Task: estimate the r2SCAN result for rhombohedral Ru3PtAl4 (R-3m) (ε_biax = +1.5% in the (0001) plane).
Answer: volume 13.6 Å^3/atom

Q: What does PBEsol give for 9R-BaRuO3 (ε_[1-100] = +0.75%, uniaxial)?
A: The volume is 13.5 Å^3/atom.
Measurements on unstrained BaRuO3 (R-3m) find a volume of 13.78 Å³/atom (diffraction).

Q: What does PBEsol give for SrPbGe2O6 (Fm-3m) (-0.75% uniaxial strain along [111])?
A: The volume is 11.2 Å^3/atom.

Q: What does EAM (force field) give for MoPd7 (P-6m2)?
A: The volume is 15.2 Å^3/atom.